crystal  symmetry  method  remark  volume [Å³/atom]  observed
AgCuI₂  P3m1  r²SCAN  -  31  -
Hf₂ZrCN₂  P3̄m1  PBEsol  -  12  -
CsRb₃Au₇Sn₂  R3m  PET-OMat-S (machine-learned potential)  -  32  -
γ-ZrH  P4₂/mmc  PET-MAD-S 1.6 (machine-learned potential)  -  13  volume 13.01 Å³/atom (diffraction)
RuPd  P4/mmm  LAK  -  15  -
TiTa2Al9  C2/m  PET-OMAD-S (machine-learned potential)  -  16  -
Li  R3̄m  PET-MAD-S 1.6 (machine-learned potential)  -  21  Li (Im-3m): volume 21.63 Å³/atom (293 K, diffraction)
BC8 Ge  -  PBE  -  22  Ge (Fd-3m): volume 22.63 Å³/atom (diffraction)
demicheleite-(Cl) (BiSCl)  Pnma  MACE-MPA-0+D3(BJ) (machine-learned potential)  doubtful: it relaxed to a cell whose proportions differ from the given one's by over 8%  26  volume 25.33 Å³/atom (diffraction)
tetragonal SrTiO₃  -  r²SCAN  -  12  volume 11.84 Å³/atom (diffraction)
SiGe₃  P3m1  PBEsol  -  23  -
1T-HfS2  P-3m1  PBE+D3(BJ)  -  22  -
Bi₂O₂Se  I4/mmm  PET-MAD-S 1.6 (machine-learned potential)  -  19  volume 18.49 Å³/atom (diffraction)
Al₆AsP₂Sb₃  Cm  PET-OMat-S (machine-learned potential)  -  26  -
Rb₃AgAu₂C₆N₆  P1̄  revPBE  -  29  -
Al₂SbAs  Pmn2₁  PET-OMat-S (machine-learned potential)  -  27  -
Cd₄ZnHgSSe₅  P1  r²SCAN  -  27  -
AlIn₃P₂As₂  P1  PBE  -  26  -
ZrTiSi₄  Pm  PBE  -  16  -
MnIrSi  Pnma  PBE  -  14  -
HfSi₂N₄  Pm  LDA  -  12  -
InGaSe₂  R3m  PBE+D3(BJ)  -  27  -
K2Hg7  P-3m1  optB86b-vdW  -  29  -
CdZnAsI  R3m  PBEsol  -  30  -
Sc₂VN₃  P3̄m1  MACE-MPA-0 (machine-learned potential)  -  10  -
L12 PdCu3  Pm-3m  MEAM (force field)  -  12  volume 12.56 Å³/atom (diffraction)
YSc₅N₆  P2/m  r²SCAN  -  12  -
3R-CuInO₂  -  CHGNet 0.3.0 (machine-learned potential)  -  14  volume 13.60 Å³/atom (diffraction)
V₆As₅P  P6̄2m  PBEsol  -  14  -
δ-CsPbI₃  -  PBEsol  -  44  volume 47.46 Å³/atom (295 K, diffraction)
Mn₃Ge  P6₃/mmc  SevenNet-l3i5 (machine-learned potential)  -  12  -
GeSiCSn  Cm  r²SCAN  -  18  -